At the DFT-PBEsol level, PtBaTeO₆ in P312 shows an electron effective mass m* of 1.21 m_0.
At the DFT-r2SCAN level, CaCu2AlS4 in I-42m shows a volume of 18.8 Å³/atom.
At the TPSS level, Ba2Zn3Ag in R-3m shows a calculated band gap Eg of 0.00 eV.
According to DFT-r2SCAN, CdMgSSe in P6₃mc has a volume of 25.7 Å³/atom.
According to DFT-r2SCAN, CdHg2ZnTe4 in Amm2 has a volumetric mass density of 6.731 g/cc, an average nearest-neighbor distance of 2.748 Å, a lattice constant a of 4.559 Å, a cell parameter along the b axis of 9.140 Å, a unit cell dimension c of 12.90 Å and an average distance between Cd and its 4 nearest neighbours of 2.812 Å.
According to MACE-MPA-0 (machine-learned potential), Ag2VPO6 in C2/m (at 2 GPa) has a volume of 12.8 Å³/atom. In the lab, Ag2VPO6 (C2/m) at ambient pressure shows a volume of 12.33 Å³/atom (diffraction).
At the revTPSS level, Mg₃ZnSr₃Si₂ in P6̄2m shows a density of states within about 0.2 eV of the Fermi energy of 0.749 states/eV per atom.
At the r²SCAN-L level, AlCo₂Mn in Fm3̄m (under biaxial strain of +1.6% in the (001) plane, other dimensions fixed) shows a density of states within about 0.2 eV of the Fermi energy of 0.586 states/eV per atom, an average band velocity magnitude at EF of 1.733 10⁵ m/s, a spin polarisation of the electronic states near the Fermi level of 57.96 %, a maximum local spin moment of 2.798 μ_B, a strain energy Es of 7.412 meV per atom and a mean in-plane stress σ∥ (positive = tensile) of 6.452 GPa.
According to r²SCAN-L, In2GaBSbP3 in Pmm2 (remark: doubtful: it includes the strain energy of another functional's geometry) has a formation energy per atom of -0.13 eV atom⁻¹.
According to DFT-PBEsol, SnIn₂Ni₃ in P6/mmm has a formation energy per atom of -0.25 eV atom⁻¹.
At the r²SCAN+rVV10 level, PbHgZn2S4 in R3m shows a hole effective mass (harmonic mean over directions) of 0.568 m_0.
At the PET-MAD-S 1.6 (machine-learned potential) level, LiHfRhPb in F-43m shows a volume of 17.2 Å³/atom.